(001) NbPSe surface [Immm], 18.6 Å thick by GGA-PBEsol -> computed electronic band gap 0.00 eV
(101̄0) PdNiSi surface [P6̄2m], 5.3 Å thick by GGA-PBE -> WF 4.67 eV
(100) ordered InP₀.₅As₀.₅ surface [Pmn2₁], 4.3 Å thick by GGA-PBE -> mean NN distance 2.546 Å, distance between the top and bottom atomic planes of the slab 2.827 Å, min. internuclear distance 2.510 Å
WMoTe4 [P-6m2], P substituting for Te (next to 3 W), 1 in 16 by HSEsol (remark: doubtful) -> total spin moment per cell 0.500 μB, largest local magnetic moment (spin contribution) 0.108 μB
Hf₄CN₃ [Pm3̄m], neutral N_C center, 32-atom supercell, elemental reference states by GGA-PBEsol -> defect formation enthalpy ΔHf -1.63 eV
Al3In5O12 [P1] by GGA-PBEsol -> electron band mass 0.20 m₀
barium manganese trioxide [P6₃mc] by GGA-PBEsol -> largest local magnetic moment (spin contribution) 2.684 μB; vs experimental value: BaMnO3 (hexagonal, P63/mmc): ordered moment = 3 μB (for Mn, 1.8 K)
yttrium monochloride [R3̄m], 2D slab, 1-layer-thick film by r²SCAN+D3(BJ) -> WF 4.66 eV
germanium(IV) oxide [P6₃/mmc] by GGA-PBE -> E_form -1.47 eV atom⁻¹; vs experimental value: GeO2 (amorphous): formation enthalpy = -128.3 kcal/mol (298 K, glass)
ordered TlAl₀.₅In₀.₅Se₂ [I4̄2m] by PW91 -> directionally averaged hole effective mass (harmonic mean) 0.473 m₀
palladosilicide (dipalladium silicide) by PET-OMat-S (machine-learned potential) -> V/N 14.4 Å³/atom; vs experimental value: volume = 13.94 Å³/atom (diffraction)
Co₃Si [P6₃/mmc] by LDA -> average DOS within approximately ±0.2 eV of the Fermi level 1.202 states/eV per atom, largest local magnetic moment (spin contribution) 0.000 μB, spin polarization near EF -62.12 %
AuCuAl4 [I422] by PET-OMAD-S (machine-learned potential) -> bulk modulus K 107 GPa
(110) MnFePdNi surface [P4mm], 3.8 Å thick by GGA-PBEsol -> computed electronic band gap 0.00 eV
orthorhombic germanium(II) sulfide, 2D slab, 4-layer stack by LDA -> CBM depth below vacuum 3.83 eV; vs experimental value: GeS (Pnma): electron affinity = 4.11 eV (photoemission ionisation energy minus band gap)
GeBiSbTe4 [R3m], sheet, 1 layer by rev-vdW-DF2 (remark: doubtful) -> IP 5.37 eV